{"compound": "paratellurite (TeO2)", "system": "uniaxial [110] strain of -1.2%", "method": "HSE06@PBE", "theoretical smallest direct gap [eV]": 4.184, "measured": "unstrained TeO2 (alpha-TeO2 (paratellurite), P41212): smallest direct gap = 3.79 eV (powder, diffuse reflectance spectroscopy)"}
{"compound": "c-HfO2", "method": "GW (G0W0@PBE)", "theoretical smallest direct gap [eV]": 5.209, "measured": "HfO2 (phase not stated): smallest direct gap = 5.9 eV"}
{"compound": "MgHfO3", "space_group": "P4mm", "method": "GW (G0W0@PBE)", "theoretical smallest direct gap [eV]": 3.788}
{"compound": "AlN", "space_group": "P-6m2", "method": "HSE06@PBE", "theoretical smallest direct gap [eV]": 2.886, "measured": "AlN (F-43m): smallest direct gap = 5.93 eV (film, spectroscopic ellipsometry)"}
{"compound": "B4SbP3", "space_group": "P-43m", "system": "biaxially strained by +3% in the (110) plane, cell otherwise fixed", "method": "HSE06@PBE", "theoretical smallest direct gap [eV]": 1.390}
{"compound": "Cu2SnS3", "space_group": "Cc", "system": "biaxially strained by -3% in the (001) plane, cell otherwise fixed", "method": "r2SCAN+rVV10", "remark": "doubtful: the gap is so narrow that the bands may be crossed or inverted", "theoretical smallest direct gap [eV]": 0.028}
{"compound": "ordered Cd0.25Zn0.5Hg0.25Se0.5Te0.5", "space_group": "Cmm2", "system": "+6.75% [010]/[100] shear strain", "method": "PBE", "remark": "doubtful: the gap is so narrow that the bands may be crossed or inverted", "theoretical smallest direct gap [eV]": 0.033}
{"compound": "ordered Sn0.2Si0.8C", "space_group": "P3m1", "system": "pressurized to 6 GPa", "method": "PBE", "theoretical smallest direct gap [eV]": 2.161}